DFT results

Calculations on NbTiMo2 (Fm-3m) with PET-MAD-S 1.6 (machine-learned potential) (remark: without LO-TO splitting) yield a highest Γ-point phonon frequency of 247 1/cm.

Calculations on AlBP2 (P-4m2) (-2.25% (110) biaxial strain, out-of-plane dimension fixed) with LDA (remark: without LO-TO splitting) yield a highest Γ-point phonon frequency of 707 1/cm.

With GGA-PBEsol, we obtain for BaCu2Se2 (I4/mmm) ((001) biaxial strain, ε = -1%) (remark: without LO-TO splitting) a highest Γ-point phonon frequency of 186 1/cm.

With PET-OMAD-S (machine-learned potential), we obtain for PdAsSe (P213) (remark: without LO-TO splitting) a highest Γ-point phonon frequency of 222 1/cm.

Calculations on rocksalt lanthanum phosphide (under 2 GPa pressure) with r²SCAN (remark: without LO-TO splitting) yield a highest Γ-point phonon frequency of 166 1/cm.

Calculations on HfTiNbN3 (I4mm) with PET-MAD-S 1.6 (machine-learned potential) (remark: without LO-TO splitting) yield a highest Γ-point phonon frequency of 584 1/cm.

Measurements on unstrained ZnS (F-43m) find a highest zone-centre phonon of 278 cm⁻¹ (at 16 K, by Raman scattering). Calculations on sphalerite (zinc sulphide) ((001) biaxial strain, ε = +1%) with GGA-PBEsol (remark: without LO-TO splitting) yield a highest Γ-point phonon frequency of 277 1/cm.

With GGA-PBEsol, we obtain for InAlN2 (R3m) (remark: without LO-TO splitting) a highest Γ-point phonon frequency of 717 1/cm.